Computed values

Calculations on Cu3Ba2YO7 in Pmmm, #47 (-1% strain applied along the [100] axis) with PBEsol yield a lattice constant a of 3.767 Å, a lattice constant b of 3.891 Å, a lattice constant c of 11.57 Å, a density of 6.524 g/cm³, a mean distance to the nearest neighbour of 2.070 Å and a shortest distance from Ba to its first shell of neighbours of 2.719 Å. Experiment gives Cu3Ba2YO7 (Pmmm) a = 3.814, b = 3.881, c = 11.639 Å (diffraction, on the paper's own axes). Experiment gives unstrained Cu3Ba2YO7 (Pmmm) a density of 6.4 g/cm³ (single crystal).
Calculations on SnCu2Ag in P-6m2, #187 with r2SCAN yield a lattice constant a of 4.117 Å, a lattice constant c of 4.844 Å, a density of 8.260 g/cm³, a mean distance to the nearest neighbour of 2.542 Å, a shortest distance from Cu to its first shell of neighbours of 2.417 Å and a longest distance from Cu to its first shell of neighbours of 2.669 Å.
Calculations on Ti2NiCoO6 in R3, #146 (+2.4% strain applied along the [0001] axis) with r2SCAN (remark: not the ground state) yield a lattice constant a of 5.013 Å, a lattice constant c of 14.11 Å, a density of 5.020 g/cm³, a mean distance to the nearest neighbour of 1.903 Å, a shortest distance from O to its first shell of neighbours of 1.865 Å and a longest distance from O to its first shell of neighbours of 2.172 Å.
Calculations on GaAgRe2 in P4/mmm, #123 (at 2 gigapascals) with r2SCAN yield a lattice constant a of 2.981 Å, a lattice constant c of 6.666 Å, a density of 15.42 g/cm³, a mean distance to the nearest neighbour of 2.629 Å, a shortest distance from Ga to its first shell of neighbours of 2.565 Å and a longest distance from Ga to its first shell of neighbours of 2.565 Å.
Calculations on Al2CuAg2 in Immm, #71 with PBE yield a lattice constant a of 2.982 Å, a lattice constant b of 3.923 Å, a lattice constant c of 13.59 Å, a density of 6.962 g/cm³, a mean distance to the nearest neighbour of 2.674 Å and a shortest distance from Al to its first shell of neighbours of 2.623 Å.
With PBEsol, we obtain for NbTa2Si6 in C222, #21 (+2% (001) biaxial strain) a lattice constant a of 4.860 Å, a lattice constant b of 8.421 Å, a lattice constant c of 6.517 Å, a density of 7.761 g/cm³, a mean distance to the nearest neighbour of 2.568 Å and a shortest distance from Nb to its first shell of neighbours of 2.601 Å.
Calculations on NiCoMn2Sb2 in R3m, #160 (+1.6% (11-20) biaxial strain) with PBE yield a lattice constant a of 4.171 Å, a lattice constant c of 20.68 Å, a density of 7.646 g/cm³, a mean distance to the nearest neighbour of 2.533 Å, a shortest distance from Ni to its first shell of neighbours of 2.541 Å and a longest distance from Ni to its first shell of neighbours of 2.606 Å.
With PBEsol, we obtain for LiLaVAs2 in Pmmm (spins ferromagnetic) a lattice constant a of 4.044 Å, a lattice constant b of 4.112 Å, a lattice constant c of 5.725 Å, a density of 6.045 g/cm³ and a mean distance to the nearest neighbour of 2.664 Å.
With PBEsol, we obtain for VTi2ZrSi4 in Pmm2, #25 (at 16 gigapascals) a lattice constant a of 3.510 Å, a lattice constant b of 7.507 Å, a lattice constant c of 4.036 Å, a density of 5.468 g/cm³, a mean distance to the nearest neighbour of 2.553 Å and a shortest distance from Zr to its first shell of neighbours of 2.617 Å.
Calculations on NiAs-type MnSe in P63/mmc (+3% biaxial strain in the (0001) plane) with PBE yield a lattice constant a of 3.898 Å, a lattice constant c of 6.026 Å, a density of 5.610 g/cm³, a mean distance to the nearest neighbour of 2.708 Å, a shortest distance from Se to its first shell of neighbours of 2.708 Å and a longest distance from Se to its first shell of neighbours of 2.708 Å. In experiments on unstrained MnSe (Fm-3m), the density is 5.59 g/cm³. In experiments on unstrained MnSe (NiAs type, P63/mmc), a = 3.87, c = 6.3 Å (powder, 4.2 K, neutron diffraction).
With r2SCAN, we obtain for ordered Sn0.5Si1.5GeC in Amm2, #38 a lattice constant a of 3.784 Å, a lattice constant b of 6.426 Å, a lattice constant c of 10.78 Å, a density of 4.715 g/cm³ and a mean distance to the nearest neighbour of 2.074 Å.
With PBEsol, we obtain for Mo2TaTi in Imm2, #44 (+2% (100) biaxial strain) a lattice constant a of 3.108 Å, a lattice constant b of 4.528 Å, a lattice constant c of 9.273 Å, a density of 10.71 g/cm³, a mean distance to the nearest neighbour of 2.710 Å and a shortest distance from Mo to its first shell of neighbours of 2.671 Å.
With PBEsol, we obtain for TaNb2VO8 in Pm, #6 a lattice constant a of 4.788 Å, a lattice constant b of 2.957 Å, a lattice constant c of 9.579 Å, a density of 6.682 g/cm³, a mean distance to the nearest neighbour of 1.968 Å and a β of the conventional cell of 90.40 °.
With PBE+D3(BJ), we obtain for SnHgSe3 in P3m1, #156 (+1.2% strain applied along the [11-20] axis) a lattice constant a of 3.984 Å, a lattice constant c of 9.127 Å, a density of 7.304 g/cm³, a mean distance to the nearest neighbour of 2.723 Å, a shortest distance from Sn to its first shell of neighbours of 2.744 Å and a longest distance from Sn to its first shell of neighbours of 2.856 Å.
With PBEsol, we obtain for MoW6Ta in P2/m, #10 (-2% (001) biaxial strain) a lattice constant a of 2.687 Å, a lattice constant b of 4.387 Å, a lattice constant c of 10.58 Å, a density of 18.44 g/cm³, a mean distance to the nearest neighbour of 2.687 Å and a shortest distance from Ta to its first shell of neighbours of 2.687 Å.
With r2SCAN, we obtain for a nanosheet of ordered SnS1.5Se0.5 a lattice constant a of 3.713 Å, a lattice constant b of 6.423 Å, a mean distance to the nearest neighbour of 2.597 Å and a height between the outermost atoms of 3.070 Å.
Calculations on L11 PtCo in R-3m, #166 (-1.5% strain applied along the [0001] axis) with PBEsol yield a lattice constant a of 2.673 Å, a lattice constant c of 12.55 Å, a density of 16.29 g/cm³, a mean distance to the nearest neighbour of 2.599 Å, a shortest distance from Pt to its first shell of neighbours of 2.599 Å and a longest distance from Pt to its first shell of neighbours of 2.673 Å. As measured, unstrained PtCo (P4/mmm) has a density of 15.5 g/cm³.
Calculations on ordered Si0.5Ge2.5N4 in Pm, #6 (+3% (001) biaxial strain) with PBE yield a lattice constant a of 8.310 Å, a lattice constant b of 3.184 Å, a lattice constant c of 7.995 Å, a density of 4.621 g/cm³, a mean distance to the nearest neighbour of 1.844 Å and a shortest distance from Ge to its first shell of neighbours of 1.853 Å.
Calculations on In2GaSb3 in Pm (+3% uniaxial strain along [001]) with PBE yield a lattice constant a of 7.920 Å, a lattice constant b of 4.565 Å, a lattice constant c of 11.59 Å, a density of 5.267 g/cm³, a mean distance to the nearest neighbour of 2.789 Å and a shortest distance from In to its first shell of neighbours of 2.833 Å.
With PBEsol, we obtain for ZnCu2Ni in P4/mmm, #123 (+1.6% (001) biaxial strain) a lattice constant a of 3.598 Å, a lattice constant c of 3.575 Å, a density of 9.012 g/cm³, a mean distance to the nearest neighbour of 2.536 Å, a shortest distance from Ni to its first shell of neighbours of 2.536 Å and a longest distance from Ni to its first shell of neighbours of 2.544 Å. Measurements on unstrained ZnCu2Ni (P4/mmm) find a = 3.635, c = 3.635 Å (diffraction).
Calculations on AlInO3 in P63/mmc, #194 (-2% (0001) biaxial strain) with PBEsol yield a lattice constant a of 3.189 Å, a lattice constant c of 12.10 Å, a density of 5.914 g/cm³, a mean distance to the nearest neighbour of 1.928 Å, a shortest distance from O to its first shell of neighbours of 1.841 Å and a longest distance from O to its first shell of neighbours of 1.900 Å.
Calculations on PtZrSe4 in P2/m, #10 (-1.5% strain applied along the [100] axis) with PBE+D3(BJ) yield a lattice constant a of 5.801 Å, a lattice constant b of 3.764 Å, a lattice constant c of 6.055 Å, a density of 7.574 g/cm³, a mean distance to the nearest neighbour of 2.583 Å and a shortest distance from Zr to its first shell of neighbours of 2.664 Å.
Calculations on InCo6La12 in Im-3, #204 with PBE yield a lattice constant a of 10.17 Å.
With r2SCAN, we obtain for ordered Cd0.5Zn0.5Sn2O5 in Amm2, #38 a lattice constant a of 10.54 Å, a lattice constant b of 3.939 Å, a lattice constant c of 10.53 Å, a density of 6.172 g/cm³ and a mean distance to the nearest neighbour of 2.030 Å.